DFT results

| formula | space group | system | method | remark | result | measured |
|---|---|---|---|---|---|---|
| NbCd intermetallic | Pmma | ε_biax = +1% in the (001) plane | CHGNet 0.3.0 (machine-learned potential) | - | energy relative to the unstrained cell 1.937 meV/atom; mean in-plane stress, positive in tension 1.585 GPa | - |
| ordered In0.5Ga0.25Al0.25N | Pm | ε_[001] = -2%, uniaxial | PBEsol | - | volume 13.0 Å³ per atom | - |
| cubic perovskite PbGeO3 | - | - | RPBE | doubtful | density of states within about 0.2 eV of the Fermi level 0.020 states/eV per atom | - |
| ordered Ta0.5Nb0.5VO5 | P4 | - | PET-OMAD-S (machine-learned potential) | - | lowest optical phonon at the zone centre (negative if imaginary) 29.30 cm⁻¹ | - |
| GeSi5N8 | I-4 | +2% biaxial strain in the (110) plane | PBEsol | - | volume 10.2 Å³ per atom | - |
| Fe2CoPd | P4/mmm | -4.5% biaxial strain in the (001) plane | PBE | - | net magnetic moment 1.83 μB per atom | - |
| Bi3SbTe6 | Pm | ε_[100] = +1.2%, uniaxial | r2SCAN+D3(BJ) | - | volume 34.6 Å³ per atom | - |
| CdNiCl4 | C2/m | +1.2% uniaxial strain along [010] | r2SCAN+rVV10 | - | net magnetic moment 0.33 μB per atom | - |
| NbWS2Se2 | - | 2D sheet, in-plane strain: +3%, biaxial | GFN1-xTB (tight binding) | - | density of states within about 0.2 eV of the Fermi level 0.871 states/eV per atom; energy relative to the unstrained cell 16.06 meV/atom; mean in-plane stress, positive in tension 2.453 N/m | - |
| ordered Cd0.5Zn0.5Sn0.5Ge0.5O3 | R3 | - | PBE | - | hole mass (harmonic mean over directions) 2.554 m_e | - |
| CsFeBO3 | P212121 | - | r2SCAN | - | largest spin moment on one atom 3.620 μB | - |
| Hf3Nb2O10 | I4/mmm | - | MACE-MPA-0 (machine-learned potential) | - | formation energy -3.17 eV per atom | - |
| Ca3In2Bi4 intermetallic | Pnnm | - | SevenNet-0 (machine-learned potential) | - | shear modulus (Hill average) 9.00 GPa; Young's modulus (Hill average) 24.61 GPa | - |
| KNaFeF4 (potassium sodium iron fluoride) | I4mm | ε_[001] = -2%, uniaxial | PBEsol | - | mean transverse strain 0.598 % | - |
| ZrSiCSn | Pmm2 | - | PBE+SOC | - | density of states within about 0.2 eV of the Fermi level 0.650 states/eV per atom; mean Fermi velocity 3.483 10⁵ m/s | - |
| GeBi4Te7 | P-3m1 | - | PET-OMAD-S (machine-learned potential) | doubtful: it includes the strain energy of another functional's geometry | formation energy -0.20 eV per atom | formation enthalpy = -191 kJ/mol |
| CoPtGeSi | Pm | - | PBE | - | mean distance from the Co site to its 10 nearest neighbours 2.565 Å | - |
| ordered Sn0.5Ge0.5Se0.5Te0.5 | Pm | - | LDA | - | volume 26.2 Å³ per atom | - |
| tetragonal WSi2 | I4/mmm | - | MACE-MPA-0 (machine-learned potential) | without LO-TO splitting | highest zone-center phonon frequency 407 cm⁻¹ | WSi2 (I4/mmm): highest zone-centre phonon = 450 cm⁻¹ (film, Raman scattering) |
| Rb2Hf2O5 | P4/mmm | - | LDA | - | formation energy -3.26 eV per atom | - |
| ordered PbTe0.5S0.5 | Ima2 | at the lattice parameters of Hg2TeS | TPSS | - | density of states within about 0.2 eV of the Fermi level 0.284 states/eV per atom | - |
| ordered Si0.75Sn0.25 | Fm-3m | - | PBEsol | - | volume 17.5 Å³ per atom | - |
| ordered Hf0.5Zr0.5NBr | - | 2D sheet, +6% in-plane uniaxial strain perpendicular to the shortest lattice vector, other dimensions fixed | r2SCAN | doubtful | electron affinity 4.51 eV | - |
| FePt3 intermetallic | P4/mmm | - | r2SCAN | - | theoretical band gap 0.00 eV | - |